Calculated properties

[PET-OMAD-S (machine-learned potential)] β′-TaRu, started as P4/mmm: average volume per atom = 15.5 Å³ per atom [experiment: volume 15.96 Å³/atom (diffraction)]